First-principles data

At the PBEsol+DMFT level, Nb$_2$GaC MAX phase (P6$_3$/mmc) (biaxially strained by -1.2% in the (11$\bar{2}$0) plane) shows a largest lasting magnetic moment of any d shell in the paramagnetic regime of 0.083 μB, a largest instantaneous d-shell magnetic moment of 1.693 μB and a ratio of the quasiparticle effective mass to the band mass of 1.081.
According to PBEsol, IrAg2CuAl4 (P3m1) (-0.8% uniaxial strain along [11-20]) (remark: without LO-TO splitting) has a maximum zone-center phonon frequency (no LO-TO splitting) of 384 1/cm.
At the SCAN level, Hf2PtPd (Cmmm) (on the lattice of Ti2PtPd) shows a computed band gap E$_g$ of 0.00 eV.
At the r2SCAN level, ordered Ga$_{0.625}$Al$_{0.375}$Sb$_{0.5}$As$_{0.5}$ (Amm2) (uniaxial [100] strain of +3%) shows a longest Sb bond length in the first coordination shell of 2.653 Å and a mean transverse strain ε$_{trans}$ of -0.690 %.
At the PET-OMat-S+D3(BJ) (machine-learned potential) level, ordered InSeBr$_{0.5}$I$_{0.5}$ (Cm) (remark: without LO-TO splitting) shows a maximum zone-center phonon frequency (no LO-TO splitting) of 232 1/cm.
At the r2SCAN level, VMn$_2$ (I4/mmm) shows a lowest q = 0 optical phonon frequency ν$_{opt}$ (minus sign if imaginary) of 192.7 1/cm.
According to r2SCAN, Ti$_3$PtZn$_2$ (P4mm) has an incompressibility of 143 GPa.
At the PBEsol level, MnIrPtAl (F$\bar{4}$3m) shows a magnetic moment per atom of 1.10 Bohr magnetons per atom.
At the r2SCAN level, ZrTiPbO2 (Cmcm) shows an enthalpy of formation of -2.15 eV per atom.
According to r2SCAN, CuAuSn$_2$Sb$_2$ (P$\bar{4}$m2) has an atomic volume of 24.6 Å³/atom.
At the r2SCAN level, CsBa$_2$TaO$_5$ (Immm) (same cell size and shape as RbBa$_2$TaO$_5$) (remark: without LO-TO splitting) shows a maximum zone-center phonon frequency (no LO-TO splitting) of 685 1/cm.
At the r2SCAN level, MgAg$_2$SiS$_4$ (P$\bar{4}$2m) (remark: doubtful) shows a κ$_L$ along the c axis at room temperature of 0.844 W m-1 K-1.
At the PBEsol+DMFT level, Sc$_2$TiTe$_4$ (Cmmm) (same cell size and shape as Sc$_2$HfTe$_4$) shows a largest lasting magnetic moment of any d shell in the paramagnetic regime of 1.115 μB, a largest instantaneous d-shell magnetic moment of 1.806 μB and a ratio of the quasiparticle effective mass to the band mass of 2.079.
According to PBEsol, ordered Mg$_{0.125}$Cd$_{0.875}$Te (P3m1) has an enthalpy of formation of -0.43 eV per atom.
At the PET-OMAD-S (machine-learned potential) level, TiV$_5$C$_4$N$_2$ (C2) shows an enthalpy of formation of -0.86 eV per atom.
Experimentally, PbO (P4/nmm) has a smallest direct gap of 2.84 eV (300 K, optical absorption). At the HISS level, α-PbO (P4/nmm) shows a computed minimum direct energy gap of 3.716 eV.
According to HSE06, VCr3B2 (Fmm2) (+0.8% uniaxial strain along [001]) has a lowest q = 0 optical phonon frequency ν$_{opt}$ (minus sign if imaginary) of -150.5 1/cm.
Experiment gives MoTe2 (2H hexagonal, P63/mmc) a band gap of 0.83 eV. At the HSE06 level, MoTe$_2$ (P$\bar{6}$m2) shows a computed band gap E$_g$ of 1.42 eV.
At the HSE06 level, W$_2$RuNi (P4/mmm) (remark: without LO-TO splitting) shows a maximum zone-center phonon frequency (no LO-TO splitting) of 250 1/cm.
According to PET-OMat-S (machine-learned potential), CaMgYZn (P4mm) (remark: doubtful: it relaxed to a cell whose proportions differ from the given one's by over 8%) has a Voigt–Reuss–Hill shear modulus of 20.69 GPa, a Young's modulus (Voigt–Reuss–Hill average) of 51.95 GPa, a stiffness matrix element C11 of 56.48 GPa, a stiffness matrix element C12 of 27.31 GPa, a stiffness matrix element C13 of 27.61 GPa and a stiffness matrix element C33 of 43.13 GPa.
In experiments on HfV2 (Fd-3m), the volume is 16.87 Å³/atom (diffraction). At the PET-OMat-S (machine-learned potential) level, C15 HfV$_2$ shows an atomic volume of 16.3 Å³/atom.
At the r2SCAN level, ordered Cd$_{0.75}$Hg$_{0.25}$SnS (Cm) shows a density of states within about 0.4 eV of the Fermi energy of 0.197 states/eV per atom.
At the vdW-DF3-opt2 level, ordered Mg$_{0.4}$Zn$_{0.6}$S$_{0.6}$Se$_{0.4}$ (R3m) shows a computed band gap E$_g$ of 1.60 eV.
At the r2SCAN+rVV10 level, ZrSn$_2$Te$_6$ (P$\bar{3}$1m) (remark: doubtful: it relaxed to a cell whose proportions differ from the given one's by over 8%) shows a lowest q = 0 optical phonon frequency ν$_{opt}$ (minus sign if imaginary) of 19.06 1/cm.
At the LAK level, AgAl$_3$ (P2/c) shows a density of states within about 0.2 eV of the Fermi energy of 0.319 states/eV per atom.
According to vdW-DF, ZrSn2S3Se3 (P3m1) has a computed minimum direct energy gap of 0.885 eV.
According to PBEsol, Li$_2$BaO$_2$ (P$\bar{3}$m1) (remark: doubtful: two programs disagree under PBEsol) has an isotropic Poisson ratio (VRH) of 0.344, a transverse wave speed c$_T$ in a polycrystalline solid of 2.326 km/s and a Θ$_D$ (elastic) of 325.6 K.
At the r2SCAN+D3(BJ)-ATM+SOC level, Ti4ZnInO2 (P-6m2) (-2.4% biaxial strain in the (10-10) plane) shows an atomic volume of 13.1 Å³/atom.
At the LDA (VWN) level, Co$_3$Si (Pm$\bar{3}$m) (biaxially strained by +0.75% in the (111) plane) shows a density of states within about 0.2 eV of the Fermi energy of 1.623 states/eV per atom, an average band velocity magnitude at E$_F$ of 1.662 10⁵ m/s, a spin polarisation of the electronic states near the Fermi level of -36.13 % and a largest local magnetic moment (spin contribution) of 0.509 μB.
According to HSE06, ordered Ga$_{0.5}$Al$_{0.5}$BN$_2$ (R3m) (at a pressure of 9 GPa) has a computed band gap E$_g$ of 3.97 eV.
At the PBEsol level, BaCu$_2$GaGe (I$\bar{4}$m2) shows a basal-plane ρλ of 10.01 10⁻¹⁶ Ω m², a product of resistivity and electron mean free path along the c direction of 26.78 10⁻¹⁶ Ω m², an isotropic Poisson ratio (VRH) of 0.302, a v$_L$ (polycrystal) of 3.765 km/s, a transverse wave speed c$_T$ in a polycrystalline solid of 2.006 km/s and a Θ$_D$ (elastic) of 246.9 K.
According to GFN1-xTB (tight binding), GeSi$_2$ (P3m1) (uniaxial [0001] strain of +2.4%) has an atomic volume of 23.0 Å³/atom.